DFT results

When MgGeN2 in P3m1 is calculated with AM05 (remark: doubtful: the gap is so narrow that the bands may be crossed or inverted), the theoretical electronic band gap is 0.10 eV. As measured, MgGeN2 (Pna21) has a band gap of 4.28 eV (film, optical transmittance).